Calculated properties

Nb3CN2 (P-6m2) was studied in PBE, where its N(E) within ~0.2 eV of E$_{F}$ equals 0.416 states/eV per atom. Within SCAN, TiMoCN (No. 156) ([0001] axis strained by +1%, remaining dimensions unchanged) is found to have a N(E) within ~0.2 eV of E$_{F}$ of 0.885 states/eV per atom and an average v$_{F}$ of 2.648 10⁵ m/s. Within PBEsol, CoNiGe$_{2}$Si$_{2}$ (No. 166) is found to have a N(E) within ~0.2 eV of E$_{F}$ of 0.205 states/eV per atom. Ti2Ga (P63/mmc) (+1% uniaxial strain along [11-20]) was studied in PW91, where its N(E) within ~0.2 eV of E$_{F}$ equals 1.215 states/eV per atom. BaTl$_{2}$ (No. 194) (+0.5% biaxial strain parallel to (0001)) was studied in PBEsol (remark: doubtful), where its N(E) within ~0.2 eV of E$_{F}$ equals 0.182 states/eV per atom. Within PBE, alpha-manganese(II) telluride (No. 194) (remark: doubtful) is found to have a N(E) within ~0.2 eV of E$_{F}$ of 0.167 states/eV per atom. Within rev-vdW-DF2, ReMoO$_{6}$ (No. 123) is found to have a N(E) within ~0.2 eV of E$_{F}$ of 0.156 states/eV per atom. NiPt (No. 166) was studied in AM05, where its N(E) within ~0.2 eV of E$_{F}$ equals 1.556 states/eV per atom, its average v$_{F}$ equals 3.255 10⁵ m/s, its spin polarization around the Fermi energy equals -63.12 % and its largest on-site spin moment equals 0.735 μ_B. When Ni0.5Pt0.5 (alloy, Fm-3m) is measured, the ordered moment is 0.28 μB (for Ni, magnetic diffuse neutron scattering). HfZr (P-6m2) (+2% biaxial strain in the (0001) plane) was studied in PBEsol, where its N(E) within ~0.2 eV of E$_{F}$ equals 0.886 states/eV per atom, its average v$_{F}$ equals 3.141 10⁵ m/s, its strain energy E$_{s}$ equals 9.527 meV/atom and its mean in-plane stress σ$_{∥}$ (positive = tensile) equals 3.423 GPa. Within PBEsol, BaPd$_{2}$PAs (No. 123) (+2% biaxial strain parallel to (001)) (remark: doubtful) is found to have a N(E) within ~0.2 eV of E$_{F}$ of 0.363 states/eV per atom. Within vdW-DF2, RuIrO$_{4}$ (No. 65) (ε$_{biax}$ = -2.25% in the (100) plane, all other strains zero) is found to have a N(E) within ~0.2 eV of E$_{F}$ of 0.495 states/eV per atom, a strain energy E$_{s}$ of 23.89 meV/atom and a mean in-plane stress σ$_{∥}$ (positive = tensile) of -15.85 GPa. Within PBEsol, indium metal (In) (No. 221) is found to have a N(E) within ~0.2 eV of E$_{F}$ of 0.531 states/eV per atom.